A sheet of zirconium disulfide was studied in DFT (PBE) (remark: without LO-TO splitting), where its highest zone-center phonon equals 336 cm⁻¹.
Within SevenNet-l3i5 (machine-learned potential), Hg1 Mg1 O2 (space group P3m1) (remark: without LO-TO splitting) is found to have a highest zone-center phonon of 516 cm⁻¹.
Within MACE-MPA-0 (machine-learned potential), LiTlCl3 (space group Fm-3m) (remark: without LO-TO splitting) is found to have a highest zone-center phonon of 229 cm⁻¹.
A sheet of Al2 S1 Se1 was studied in DFT-LDA (remark: without LO-TO splitting), where its highest zone-center phonon equals 485 cm⁻¹.
L12 Fe₃Pt ((001) biaxial strain, ε = +1%) was studied in DFT (PBE) (remark: without LO-TO splitting), where its highest zone-center phonon equals 272 cm⁻¹.
Within optB88-vdW, osmium monosilicide (space group Pm3̄m) (applied [110]–[001] shear of +3%) (remark: without LO-TO splitting) is found to have a highest zone-center phonon of 251 cm⁻¹.
Pb1 S6 Sn1 Ti2 (space group P4/mmm) was studied in SevenNet-l3i5 (machine-learned potential) (remark: without LO-TO splitting), where its highest zone-center phonon equals 406 cm⁻¹.
Within SevenNet-l3i5 (machine-learned potential), As1 Cl6 Cu1 K2 (space group Fm3̄m) (constrained to the K₂CuSbCl₆ lattice) (remark: without LO-TO splitting) is found to have a highest zone-center phonon of 230 cm⁻¹.
Within PET-OMat-S (machine-learned potential), RuNi3N (space group C2/m) (remark: without LO-TO splitting) is found to have a highest zone-center phonon of 654 cm⁻¹.
Within rev-vdW-DF2, γ-copper(I) bromide (space group F4̄3m) ((001) biaxial strain, ε = +2%) (remark: without LO-TO splitting) is found to have a highest zone-center phonon of 130 cm⁻¹. Experimentally, unstrained CuBr (F-43m) has a highest zone-centre phonon of 138 cm⁻¹ (single crystal, 80 K, Raman).
Within DFT (PBE), layered LCO (space group R3̄m) (under uniaxial strain of +0.5% in the [0001] direction) (remark: without LO-TO splitting) is found to have a highest zone-center phonon of 567 cm⁻¹. When unstrained LiCoO2 (rhombohedral layered, R-3m) is measured, the highest zone-centre phonon is 595 cm⁻¹ (Raman spectroscopy).
Within GFN1-xTB (tight binding), zinc-blende indium phosphide (under uniaxial strain of -0.5% in the [110] direction) (remark: without LO-TO splitting) is found to have a highest zone-center phonon of 334 cm⁻¹. In experiments on unstrained InP (zinc blende (B3), F-43m), the highest zone-centre phonon is 306.9 cm⁻¹ (confocal micro-Raman).
Se5 Te1 (space group C2) (at p = 3 GPa) was studied in PET-OMAD-S+D3(BJ) (machine-learned potential) (remark: without LO-TO splitting), where its highest zone-center phonon equals 219 cm⁻¹.
Within DFT (PBEsol), LiCl (space group P63mc) (+1.5% shear strain between [0001] and [11-20]) (remark: without LO-TO splitting) is found to have a highest zone-center phonon of 373 cm⁻¹. Experimentally, LiCl (Fm-3m) has a highest zone-centre phonon of 201 cm⁻¹ (film, far-infrared transmission).
Within MACE-MPA-0 (machine-learned potential), CsCl-type SiRu (space group Pm3̄m) (remark: without LO-TO splitting) is found to have a highest zone-center phonon of 244 cm⁻¹.
Within CHGNet 0.3.0 (machine-learned potential), alpha-germanium (remark: without LO-TO splitting) is found to have a highest zone-center phonon of 157 cm⁻¹. In the lab, it shows a highest zone-centre phonon of 301 cm⁻¹ (Raman spectroscopy).